crystal; symmetry; case; theory; result; measured
Si2SnGe; P-4m2; -; PW91; volume per atom 24.9 A^3/atom; -
LuNi2B2C; I4/mmm; (100) surface, 3.5 Å film; r2SCAN meta-GGA; density of states N(E) averaged over approximately EF ± 0.2 eV 0.520 states/eV per atom; -
(112̄0)-oriented ordered Ta₀.₅Nb₀.₅C surface; R3̄m; 9.5 Å thin film; DFT (PBE); "average nearest-neighbor distance 2.169 Å; separation of the film's two opposite outermost atomic planes 7.936 Å; minimum distance between any two atoms 2.091 Å"; -
HgZnS2; P3m1; Ga substituting for Hg, 11.1% Ga; DFT (PBE); "calculated maximum bandgap in the neighbourhood of the Fermi energy 0.625 eV; calculated occupied-unoccupied gap 0.000 eV"; -
AgK₂P; Cmcm; -; DFT (PBE); maximum phonon frequency at Γ (simulation cell) 281.2 1/cm; -
(101̄0)-oriented ZrN surface; P6₃/mmc; 11.0 Å thin film; DFT (PBE); WF 3.41 eV; ZrN (Fm-3m): work function = 3.9 eV
Si₂N₂O; -; (110) slab, ~9 Å thick; DFT-LDA; calculated min. direct gap 3.923 eV; -
3R-WS2; R3m; -; rev-vdW-DF2; volume per atom 18.0 A^3/atom; volume = 17.74 Å³/atom (diffraction)
(110)-oriented chalcopyrite InCuSe₂ surface; I4̄2d; 6.1 Å thin film; SevenNet-0 (machine-learned potential); E_surf 0.28 J/m²; -
Al₂CTe; R3m; -; DFT (PBEsol); "lattice parameter a 3.611 Å; lattice parameter c 20.05 Å"; -
SnCu₂Ag; P2₁/m; -; DFT-LDA; density of states N(E) averaged over approximately EF ± 0.4 eV 0.250 states/eV per atom; -
L12 PdNi3; Pm-3m; Au substituting for Ni, 4.17% Au; vdW-DF; "density of states N(E) averaged over approximately EF ± 0.4 eV 1.537 states/eV per atom; spin polarisation in the vicinity of the Fermi level -64.92 %; net spin magnetization integrated over the cell 17.23 Bohr magnetons; largest local magnetic moment (spin contribution) 0.686 Bohr magnetons"; -